Simulation summary

| Formula | Space group | System | measured | Theory | Remark | Result |
|---|---|---|---|---|---|---|
| trigonal GeSi<sub>5</sub>C<sub>5</sub>Sn | P3m1, #156 | pressurized to 20 GPa | - | DFT-HSE06 | - | volume per atom 11 Å^3/atom |
| tetragonal germanium dioxide | - | under uniaxial strain of +1.6% in the [001] direction, other dimensions fixed | unstrained GeO2 (rutile, P42/mnm): band gap = 4.68 eV (10 K, optical absorption) | GW (G0W0 from r²SCAN) | - | computed bandgap energy 3.8 eV |
| orthorhombic MgPt<sub>2</sub>In | Pmm2, #25 | - | - | DFT-r2SCAN | without LO-TO splitting | maximum zone-center phonon frequency (no LO-TO splitting) 248 1/cm |
| monoclinic AlNbO<sub>4</sub> (aluminum niobate) | C2/c, #15 | - | - | DFT-PBEsol | - | heat of formation -2.9 eV/atom |
| monoclinic IrRhP<sub>2</sub>S<sub>2</sub> | P2<sub>1</sub>, #4 | - | - | r²SCAN-L | - | heat of formation -0.8 eV/atom |
| monoclinic NaAgNb<sub>6</sub>O<sub>16</sub> | C2, #5 | - | - | DD-r²SCANH | - | computed bandgap energy 3.5 eV |
| tetragonal CaCoRuGe<sub>2</sub> | I-4m2, #119 | - | - | DFT-r2SCAN | - | volume per atom 17 Å^3/atom |
| orthorhombic Cu<sub>2</sub>ZnSiS<sub>2</sub>Se<sub>2</sub> | Fmm2, #42 | pressurized to 6 GPa | - | SevenNet-l3i5 (machine-learned potential) | - | wavenumber of the lowest-lying optical phonon at the Brillouin zone centre (negative if imaginary) 58.42 1/cm |